Simulation summary

According to r2SCAN, tetragonal PrMn2Si2B (P4/mmm, No. 123) (remark: 4f moments left out) has a magnetic moment of 0.88 μB/atom. According to r2SCAN, Co5Ga4Ge (P4/mmm) has a ρ of 9.15 g/cc, an energy above the convex hull of competing phases of 42 meV atom⁻¹, an atomisation energy per atom of 4.02 eV per atom and a N(E_F) of 0.34 per eV per atom. At the r2SCAN level, orthorhombic Hf3Co2Si3 (Cmcm, No. 63) shows an E_f of -0.82 eV per atom. According to r2SCAN+rVV10, the (101) facet of monoclinic Bi2O2(SO4) (C2/c, No. 15) has a specific surface energy of 0.65 J m⁻². According to r2SCAN+rVV10, the (110) surface of RbNaPbO3 (C2/c) has an IP of 4.52 eV. At the r2SCAN, Reuss's bound at 300 K level, tetragonal Tm2In3 (P4/m, No. 83) shows a Reuss bulk modulus K_R at room temperature (r2SCAN) of 58.7 GPa. At the r2SCAN level, the (112) surface of FeSn2 (I4/mcm) shows an E_vac − E_F of 4.22 eV. In the lab, SrSm2Al2O7 (I4/mmm) shows a bulk modulus of 159.8 GPa (polycrystal, sound velocity). At the r2SCAN level, Ruddlesden-Popper SrSm2Al2O7 shows a compression modulus of 189 GPa.